Simulation summary

With r2SCAN+U, we obtain for CaCoF6 [R-3] a bulk over shear modulus of 1.28, a longitudinal sound speed of 3.72 km/s, a transverse sound speed of 2.30 km/s, a mean sound speed of 2.54 km/s, a Debye temperature of 321 K and a minimum lattice thermal conductivity of 0.83 W/(m K).
With DFT-r2SCAN, we obtain for Ca2Ge3InRh4 [P-4m2] (remark: metallic, and in good metals electrons carry most of the heat) a bulk over shear modulus of 3.49, a longitudinal sound speed of 4.77 km/s, a transverse sound speed of 2.17 km/s, a mean sound speed of 2.45 km/s, a Debye temperature of 275 K and a minimum lattice thermal conductivity of 0.72 W/(m K).
Calculations on Mn3Pd12V [P4/mmm] with DFT-r2SCAN (remark: metallic, and in good metals electrons carry most of the heat) yield a bulk over shear modulus of 2.60, a longitudinal sound speed of 4.88 km/s, a transverse sound speed of 2.46 km/s, a mean sound speed of 2.76 km/s, a Debye temperature of 334 K and a minimum lattice thermal conductivity of 0.91 W/(m K).
With DFT-r2SCAN, we obtain for CoCuS4Si [Imma] a bulk over shear modulus of 1.65, a longitudinal sound speed of 7.03 km/s, a transverse sound speed of 4.07 km/s, a mean sound speed of 4.52 km/s, a Debye temperature of 539 K and a minimum lattice thermal conductivity of 1.4 W/(m K).
Experiment gives Bi2Pd (I4/mmm) a Debye temperature of 136 K (calorimetric, low-temperature specific heat). With r2SCAN+rVV10, we obtain for Bi2Pd [Fm-3m] (remark: metallic, and in good metals electrons carry most of the heat) a bulk over shear modulus of 3.74, a longitudinal sound speed of 3.24 km/s, a transverse sound speed of 1.44 km/s, a mean sound speed of 1.62 km/s, a Debye temperature of 163 K and a minimum lattice thermal conductivity of 0.39 W/(m K).
With DFT-r2SCAN, we obtain for double perovskite Cs2F6InK a bulk over shear modulus of 2.07, a longitudinal sound speed of 3.71 km/s, a transverse sound speed of 2.01 km/s, a mean sound speed of 2.24 km/s, a Debye temperature of 247 K and a minimum lattice thermal conductivity of 0.59 W/(m K).
Calculations on Al4Au3PtY2 [P-4m2] with DFT-r2SCAN (remark: metallic, and in good metals electrons carry most of the heat) yield a bulk over shear modulus of 2.97, a longitudinal sound speed of 4.28 km/s, a transverse sound speed of 2.06 km/s, a mean sound speed of 2.32 km/s, a Debye temperature of 258 K and a minimum lattice thermal conductivity of 0.65 W/(m K).
With DFT-r2SCAN, we obtain for As4Si3 [P-43m] a bulk over shear modulus of 1.42, a longitudinal sound speed of 5.50 km/s, a transverse sound speed of 3.32 km/s, a mean sound speed of 3.67 km/s, a Debye temperature of 392 K and a minimum lattice thermal conductivity of 0.87 W/(m K).
Calculations on Mg5Sc4 [I4/mmm] with DFT-r2SCAN (remark: metallic, and in good metals electrons carry most of the heat) yield a bulk over shear modulus of 1.88, a longitudinal sound speed of 5.89 km/s, a transverse sound speed of 3.28 km/s, a mean sound speed of 3.66 km/s, a Debye temperature of 380 K and a minimum lattice thermal conductivity of 0.84 W/(m K).
With DFT-r2SCAN, we obtain for CuRu3Y4 [P4/mmm] (remark: metallic, and in good metals electrons carry most of the heat) a bulk over shear modulus of 2.25, a longitudinal sound speed of 4.75 km/s, a transverse sound speed of 2.51 km/s, a mean sound speed of 2.81 km/s, a Debye temperature of 309 K and a minimum lattice thermal conductivity of 0.74 W/(m K).
Calculations on melilite-type Ba2MgO7Si2 with DFT-r2SCAN yield a bulk over shear modulus of 2.07, a longitudinal sound speed of 5.92 km/s, a transverse sound speed of 3.21 km/s, a mean sound speed of 3.58 km/s, a Debye temperature of 430 K and a minimum lattice thermal conductivity of 1.1 W/(m K).
With r2SCAN+rVV10, we obtain for Cl6RuTl2 [I4/mmm] a bulk over shear modulus of 2.21, a longitudinal sound speed of 2.74 km/s, a transverse sound speed of 1.46 km/s, a mean sound speed of 1.63 km/s, a Debye temperature of 166 K and a minimum lattice thermal conductivity of 0.37 W/(m K).
With DFT-r2SCAN, we obtain for TiMnGe [P-62m] (remark: metallic, and in good metals electrons carry most of the heat) a bulk over shear modulus of 1.52, a longitudinal sound speed of 5.81 km/s, a transverse sound speed of 3.44 km/s, a mean sound speed of 3.81 km/s, a Debye temperature of 457 K and a minimum lattice thermal conductivity of 1.1 W/(m K).
With DFT-r2SCAN, we obtain for AsHfTi2 [Cmcm] (remark: metallic, and in good metals electrons carry most of the heat) a bulk over shear modulus of 1.77, a longitudinal sound speed of 5.43 km/s, a transverse sound speed of 3.08 km/s, a mean sound speed of 3.43 km/s, a Debye temperature of 393 K and a minimum lattice thermal conductivity of 0.96 W/(m K).
Calculations on Rh3IrGa4 [P4/mmm] with DFT-r2SCAN (remark: metallic, and in good metals electrons carry most of the heat) yield a bulk over shear modulus of 3.31, a longitudinal sound speed of 5.08 km/s, a transverse sound speed of 2.36 km/s, a mean sound speed of 2.66 km/s, a Debye temperature of 331 K and a minimum lattice thermal conductivity of 0.96 W/(m K).
With DFT-r2SCAN, we obtain for double perovskite La2NaO6Ta a bulk over shear modulus of 1.95, a longitudinal sound speed of 5.15 km/s, a transverse sound speed of 2.85 km/s, a mean sound speed of 3.17 km/s, a Debye temperature of 393 K and a minimum lattice thermal conductivity of 1.0 W/(m K).